Yb3GeO (Pnma): calculated and measured properties

Volume. Calculations give 19.95 Å³/atom with r2SCAN+rVV10 and 20.31 Å³/atom with r²SCAN. Experiment gives 21.44 Å³/atom (diffraction).